formula	space group	case	method	result	observed
trigonal VWS₂Te₂	No. 156	on the lattice of NbWS2Te2	r²SCAN+rVV10	magnetic moment 0.17 Bohr magnetons per atom	-
monoclinic In₄Al₂NSbAs₄	No. 6	+1.5% uniaxial strain along [100]	r²SCAN+SOC	volume 25.2 Å^3/atom	-
orthorhombic As₂S₃	No. 31	-	PET-MAD-S 1.6+D3(BJ) (machine-learned potential)	volume 26.3 Å^3/atom	As2S3 (P21/c): volume = 23.14 Å³/atom (diffraction)
trigonal CsNaMoCl₆	No. 149	-2.4% biaxial strain in the (0001) plane	r²SCAN+rVV10	maximum atom-resolved spin moment 1.519 μ_B	-